Compound  Symmetry  Case  Theory  Remark  Result  observed
ordered In<sub>0.5</sub>Ga<sub>0.5</sub>As  No. 156  (11-20) biaxial strain, ε = -0.75%  PET-OMat-S+D3(BJ) (machine-learned potential)  -  lowest zone-centre optic mode frequency (negative when imaginary) 36.85 1/cm  -
ceria (CeO2)  Fm-3m  +1.5% biaxial strain in the (111) plane  DFT-PBEsol  -  lowest zone-centre optic mode frequency (negative when imaginary) 263.4 1/cm; mean high-frequency relative permittivity 7.848; orientationally averaged refractive index in the long-wavelength limit 2.801; linear birefringence (e-ray index minus o-ray index) 0.068  unstrained CeO2 (Fm-3m): electronic permittivity = 5.31 (single crystal, transmissivity and reflectivity), refractive index = 2.4
tetragonal WSi<sub>2</sub>  -  uniaxial strain ε = +1% along [001]  PET-OMat-S (machine-learned potential)  -  lowest zone-centre optic mode frequency (negative when imaginary) 254.6 1/cm  -
2H-WSe2  P63/mmc  +2% biaxial strain in the (0001) plane, other dimensions held  PBE+D3(BJ)  -  lowest zone-centre optic mode frequency (negative when imaginary) 24.00 1/cm  -
Li<sub>2</sub>PtP<sub>2</sub>O<sub>7</sub>  No. 74  -  PET-OMat-S (machine-learned potential)  -  lowest zone-centre optic mode frequency (negative when imaginary) 71.28 1/cm  -
Si<sub>2</sub>CO<sub>6</sub>  No. 5  -  DFT (LDA)  -  lowest zone-centre optic mode frequency (negative when imaginary) 135.2 1/cm; mean high-frequency relative permittivity 2.806  -
W<sub>3</sub>TiS<sub>3</sub>Se<sub>5</sub>  No. 156  -  GFN1-xTB (tight binding)  -  lowest zone-centre optic mode frequency (negative when imaginary) 11.91 1/cm  -
GaAlSb2  Cm  -  PET-MAD-S 1.6 (machine-learned potential)  -  lowest zone-centre optic mode frequency (negative when imaginary) 48.33 1/cm  -
wurtzite SiC  -  (0001) biaxial strain, ε = +0.75%  DFT-r2SCAN  -  lowest zone-centre optic mode frequency (negative when imaginary) 270.9 1/cm  -
Li<sub>2</sub>Mg<sub>2</sub>CO  No. 160  -  MACE-MPA-0+D3(BJ) (machine-learned potential)  -  lowest zone-centre optic mode frequency (negative when imaginary) 236.4 1/cm  -
ordered Mg<sub>0.5</sub>Cd<sub>0.5</sub>Te  No. 115  uniaxial strain ε = -2.4% along [001]  DFT-PBEsol  doubtful: the differences between the cells may be largely numerical noise or rounding  lowest zone-centre optic mode frequency (negative when imaginary) 45.46 1/cm  -
Al<sub>3</sub>PAs<sub>2</sub>  No. 156  -  PET-OMAD-S (machine-learned potential)  -  lowest zone-centre optic mode frequency (negative when imaginary) 60.93 1/cm  -
SnZnO<sub>2</sub>  No. 160  -  DFT-PBE  -  lowest zone-centre optic mode frequency (negative when imaginary) 58.47 1/cm  -
ordered K<sub>0.5</sub>Rb<sub>0.5</sub>SnI<sub>3</sub>  No. 123  -  PBE+D3(BJ)  -  lowest zone-centre optic mode frequency (negative when imaginary) -58.37 1/cm  -
BaSiSO<sub>6</sub>  No. 216  -  DFT-PBE  -  lowest zone-centre optic mode frequency (negative when imaginary) -411.0 1/cm  -
AgHgPS<sub>3</sub>  No. 9  -  PET-OMAD-S (machine-learned potential)  -  lowest zone-centre optic mode frequency (negative when imaginary) 32.22 1/cm  -